## CsCl-type KH (Pm-3m)
rev-vdW-DF2 results
formation energy: -0.22 eV per atom
experimental value: KH (B1, Fm-3m): formation enthalpy = -57.82 kJ/mol (298 K)

## LaPd5 (P6/mmm)
GGA-PBEsol results
formation energy: -0.55 eV per atom

## LuBi2O4I (P4/mmm)
r²SCAN+rVV10 results
formation energy: -2.12 eV per atom

## KBr2Cl (P2/m)
r²SCAN+rVV10 results
formation energy: -1.12 eV per atom

## Li2SrHg2 (I4/mmm)
GGA-PBEsol results
formation energy: -0.40 eV per atom

## ZnB2S4 (I-4)
r2SCAN meta-GGA results
formation energy: -0.60 eV per atom

## NdW6Si2 (I4/mmm)
r2SCAN meta-GGA results
formation energy: -0.01 eV per atom

## CdGa2Ge2Te2I2 (P-3m1)
r²SCAN+D4 results
formation energy: -0.42 eV per atom

## MgCuAl2 (Cmcm)
r2SCAN meta-GGA results
formation energy: -0.19 eV per atom
experimental value: formation enthalpy = -63.22 kJ/mol

## KNb(BO3)2 (R-3)
r²SCAN+rVV10 results
formation energy: -2.71 eV per atom

## ScBeC (P-6m2)
r2SCAN meta-GGA results
formation energy: -0.55 eV per atom

## ScAlGe (Cmcm)
GGA-PBEsol results
formation energy: -0.65 eV per atom